DFT results

With DFT (PBEsol), we obtain for Ba4Cu2S3 (P-3m1) an atomic volume of 29 Å^3/atom. With r2SCAN+rVV10, we obtain for monoclinic LaNF (C2/m, monoclinic) an atomic volume of 15 Å^3/atom. Calculations on InF3 (Im-3) (no spin) with DFT (PBE) yield an atomic volume of 17 Å^3/atom. As measured, InF3 (R-3c) has a volume of 15.19 Å³/atom (diffraction). Calculations on rhombohedral Li2CoCrO4 (R-3m, rhombohedral) with PBE+U yield an atomic volume of 9 Å^3/atom. With r2SCAN meta-GGA, we obtain for rhombohedral Zr4N3 (R-3m, rhombohedral) an atomic volume of 14 Å^3/atom. Calculations on monoclinic NaLa2MnO6 (P2_1/c, monoclinic) with DFT (PBE) yield an atomic volume of 13 Å^3/atom. Calculations on tetragonal ScMn4P2 (P4_2/mnm, tetragonal) with r2SCAN meta-GGA yield an atomic volume of 14 Å^3/atom. Calculations on CeMn3Rh4O12 (Im-3) with r2SCAN+U yield an atomic volume of 11 Å^3/atom. Calculations on Li3Fe2PdF12 (I41md) with r2SCAN+U yield an atomic volume of 11 Å^3/atom. With r2SCAN meta-GGA, we obtain for MoGaGe (Fdd2) an atomic volume of 15 Å^3/atom. With r2SCAN+D3, we obtain for rhombohedral La2TeI2 (R-3m, rhombohedral) an atomic volume of 39 Å^3/atom. Calculations on tetragonal BaFeI4 (I-42m, tetragonal) with r2SCAN meta-GGA yield an atomic volume of 44 Å^3/atom. Calculations on tetragonal BaPb2Bi (I4/mmm, tetragonal) with r2SCAN meta-GGA yield an atomic volume of 35 Å^3/atom. With r2SCAN+rVV10, we obtain for rhombohedral HgSi2O4Cl2 (R-3m, rhombohedral) an atomic volume of 22 Å^3/atom. Calculations on orthorhombic Ti3Bi (Cmcm, orthorhombic) with r2SCAN meta-GGA yield an atomic volume of 19 Å^3/atom. With r2SCAN meta-GGA, we obtain for orthorhombic Ta3C2 (Cmcm, orthorhombic) an atomic volume of 12 Å^3/atom. Calculations on triclinic Sb4SeS5 (P1, triclinic) with r2SCAN+rVV10 yield an atomic volume of 27 Å^3/atom. Calculations on hexagonal FeIn3O6 (P-6m2, hexagonal) with r2SCAN+U yield an atomic volume of 13 Å^3/atom. With DFT (PBE), we obtain for orthorhombic SrFe2As2 (Fmmm, orthorhombic) an atomic volume of 19 Å^3/atom. As measured, it has a volume of 18.92 Å³/atom (diffraction). Calculations on Cs2CaCoO4 (I-4) with r2SCAN+U yield an atomic volume of 20 Å^3/atom. With r2SCAN meta-GGA, we obtain for tetragonal KCd2TlSn (P4/nmm, tetragonal) an atomic volume of 30 Å^3/atom. With r2SCAN+rVV10, we obtain for monoclinic Na8O(O2)(OH)4 (C2/m, monoclinic) an atomic volume of 11 Å^3/atom. With r2SCAN+U+rVV10, we obtain for Pb2FeWO6 (Pnma) an atomic volume of 13 Å^3/atom. Calculations on Cr2OCl2 (Fddd) with r2SCAN+U yield an atomic volume of 19 Å^3/atom.